DFT results

SevenNet-l3i5 (machine-learned potential) predicts that trigonal Co3Ni2Pd5 (space group No. 156) (+3% uniaxial strain along [11-20], other dimensions held) has a strain energy of 8.844 meV per atom and a longitudinal stress in uniaxial tension (+) or compression (−) of 6.651 GPa.
DFT (LDA) predicts that NaAu5 (space group P6/mmm) has a theoretical energy band gap of 0.00 eV.
LAK gives orthorhombic NbO4Ru (space group No. 65) (+2.4% biaxial strain in the (100) plane) a magnetic moment per atom of 0.17 Bohr magnetons per atom.
Measurements on BaTiO3 (Amm2) find a = 3.983, b = 5.675, c = 5.695 Å (diffraction, on the paper's own axes). Measurements on unstrained BaTiO3 (phase not stated) find a density of 6.02 g/cm³ (with 0.45 wt% Fe2O3). DFT-PBE predicts that BaTiO3 (space group Amm2) (+1% biaxial strain in the (001) plane) has a unit-cell parameter a of 4.022 Å, a b of 5.866 Å, a cell length c of 5.832 Å, a crystallographic density D_x of 5.629 g/cm^3, a ⟨d_NN⟩ of 2.070 Å and a d_min(O–first shell) of 1.848 Å.
MACE-MPA-0 (machine-learned potential) predicts that tetragonal O9SnSr3Ti2 (space group No. 123) (-2.4% uniaxial strain along [001]) has a strain energy of 6.532 meV per atom and a longitudinal stress in uniaxial tension (+) or compression (−) of -7.048 GPa.
DFT-r2SCAN predicts that cubic HgSr (space group No. 221) has a C44 of 20.07 GPa, a Poisson's ratio (Hill) of 0.272, a longitudinal wave velocity of the polycrystalline aggregate of 2.697 km/s, a shear sound speed (polycrystalline) of 1.511 km/s and an elastic Debye temperature θ_D of 158.7 K.
DFT-HSE06 gives a two-dimensional structure of molybdenum ditelluride (MoTe2) a theoretical energy band gap of 1.67 eV.
DFT-PBE gives Sc2GaAlO6 (space group P-6m2) an electron effective mass of 0.54 mₑ.
DFT-PBE predicts that rhombohedral Ag4AlLa2Zn (space group No. 166) has a formation energy from the elements of -0.23 eV atom⁻¹.
optB88-vdW gives Ti2SSe2Te (space group P3m1) (-3% biaxial strain in the (0001) plane) an average DOS within approximately ±0.2 eV of the Fermi level of 0.658 states/eV per atom.
PET-OMat-S (machine-learned potential) predicts that trigonal Ni3RuSi2 (space group No. 164) has a C44 of 66.84 GPa.
SCAN predicts that cubic CrN4Zr3 (space group No. 221) (on the lattice of HfZr3N4) has a magnetic moment per atom of 0.42 Bohr magnetons per atom.